Computed values

CV$_2$ (space group P$\bar{3}$m1, #164), +2.25% biaxial strain parallel to (0001) / DFT-PBEsol (remark: without LO-TO splitting) / highest Γ-point phonon frequency 675 cm⁻¹
AuNi$_5$Sn$_2$ (space group Amm2, #38) / DFT-PBEsol / ρ$_{calc}$ 11.27 g/cm3 / average nearest-neighbor distance 2.569 Å / lattice parameter a 4.306 Å / lattice parameter b 5.474 Å / unit-cell parameter c 9.102 Å / average distance from the Ni site to its 12 nearest neighbors 2.663 Å
zirconium monosilicide (space group Cmmm, #65) / DFT-r2SCAN (remark: without LO-TO splitting) / highest Γ-point phonon frequency 322 cm⁻¹
orthorhombic sodium hydroxide, ε_[100] = -1%, uniaxial / DFT-PBE / distance from Na to its farthest first-shell neighbor 2.437 Å / average lateral strain 0.252 %
GeSSe, sheet, strained +1% along both in-plane axes / MACE-MPA-0 (machine-learned potential) / strain-induced change in total energy 2.062 meV/atom / average in-plane stress (tensile positive) 0.898 N/m
AsB$_3$Ga$_3$N$_5$ (space group Cm, #8), ε_[100] = +0.8%, uniaxial / DFT-PBEsol / lattice parameter a 13.17 Å / lattice parameter b 2.974 Å / unit-cell parameter c 7.063 Å / ρ$_{calc}$ 4.784 g/cm3 / average nearest-neighbor distance 1.643 Å / shortest N–neighbor distance in the first coordination shell 1.378 Å
CsCl-type rubidium bromide (space group Pm$\bar{3}$m, #221), ε_[110] = +0.75%, uniaxial / DFT-PBEsol / softest optical mode frequency at q = 0 (negative if unstable) 71.92 cm⁻¹
N$_3$TaWZr (space group P3m1, #156), 20 GPa / DFT-PBEsol / volume 10.1 Å3/atom
LiAlTe2 (space group R3m) / DFT-PBEsol / conduction-band effective mass 0.14 m₀
MgZnSSe (space group P3m1), +3% biaxial strain in the (0001) plane / TASK / hole conductivity effective mass (directional harmonic mean) 0.599 m₀
double perovskite strontium copper tellurate / r²SCAN+rVV10 / volume 12.4 Å3/atom; vs measured: volume = 12.49 Å³/atom (diffraction)
Rh2O3(II)-type indium oxide / SevenNet-l3i5 (machine-learned potential) / relative energy E$_{rel}$ (reference: R$\bar{3}$c structure) 20.54 meV/atom